MnPtNi2 (No. 119) by DFT (r2SCAN) -> N(E) within ~0.4 eV of EF 0.861 states/eV per atom, spin polarization around the Fermi energy -53.58 %, largest normal-mode wavenumber at the simulation cell's Brillouin-zone center 261.0 cm^-1, maximum site-projected spin moment 3.815 μ_B
Sc2MoZn (No. 123) by MACE-MPA-0 (machine-learned potential) -> lowest optical phonon frequency at Γ (imaginary shown as negative) 80.56 cm^-1
K3HCl2 (P-3m1), +1.5% uniaxial strain along [11-20] by DFT (r2SCAN) -> static k value 5.8
Ti2Si3C5 (No. 119) by r²SCAN+rVV10 (remark: doubtful: it includes the strain energy of another functional's geometry) -> formation enthalpy -0.27 eV/atom
In3GaAs2Bi2 (Pmm2) by MS-PBEl (remark: doubtful: it includes the strain energy of another functional's geometry) -> formation enthalpy -0.08 eV/atom
HfThSi2O8 (No. 119) by DFT (r2SCAN) -> bulk elastic modulus 202 GPa
SrAg4 (I4/mmm) by r²SCAN+rVV10 -> mean atomic volume 21.8 Å^3/atom
CsHSe (No. 107) by rev-vdW-DF2 -> formation enthalpy -0.70 eV/atom; vs observed: CsHSe (Pm-3m): formation enthalpy = -36.7 kcal/mol (298 K)
Ba5SrS2Se4 (No. 12) by hybrid DFT (HSE06) -> calculated VBM–CBM gap 2.95 eV
double perovskite Ba2ScSbO6, under biaxial strain of +2.25% in the (001) plane, other dimensions fixed by N12 -> calculated Eg (direct) 3.238 eV; vs observed: unstrained Ba2ScSbO6 (Fm-3m): band gap = 4.2 eV (powder, diffuse reflectance)
V3Hg (No. 223) by SevenNet-0 (machine-learned potential) -> formation enthalpy 0.28 eV/atom
GaN (R3m), at 5 GPa by DFT (r2SCAN) -> lowest optical phonon frequency at Γ (imaginary shown as negative) 89.89 cm^-1, mean electronic dielectric constant ε∞ 5.371, static refractive index n(0) averaged over directions 2.317, ne − no 0.015; vs observed: GaN (P63mc) at ambient pressure: electronic permittivity = 5.5, refractive index = 2.33
Pt2MgGa (No. 123) by DFT (PBEsol) -> ρ(300 K) 5.7 uOhm cm
InGa3Te4I4 (No. 1) by HSE06+D3(BJ) -> conduction-band effective mass 0.39 m₀
Cu2ZnSiSe2Te2 (Fmm2), +2% uniaxial strain along [001] by DFT (PBEsol) -> mean atomic volume 23.4 Å^3/atom
Cs3Na3As2 (No. 166) by hybrid DFT (HSE06) -> calculated VBM–CBM gap 0.74 eV
ZrPS (P4/nmm) by optB86b-vdW -> mean atomic volume 16.8 Å^3/atom
ScNb2Si (No. 123), fixed ScNb2Al cell by LDA (VWN) -> N(E) within ~0.2 eV of EF 0.882 states/eV per atom
ZrW2SSe5 (No. 8) by rVV10 -> mean atomic volume 22.7 Å^3/atom
Zr2N2Se (No. 194), +0.5% (0001) biaxial strain by DFT (r2SCAN) -> mean atomic volume 15.4 Å^3/atom
IrBr3 (No. 12) by rVV10 -> mean atomic volume 27.0 Å^3/atom; vs observed: volume = 25.96 Å³/atom (diffraction)
ZnGaAlSe3Te (No. 1) by DFT (PBEsol) -> mean atomic volume 25.2 Å^3/atom
NbMo5PtAg (Pmm2) by hybrid DFT (HSE06) -> calculated VBM–CBM gap 0.00 eV
Sr4PbS5 (No. 139), fixed Sr4CaS5 cell by hybrid DFT (HSE06) -> calculated Eg (direct) 1.945 eV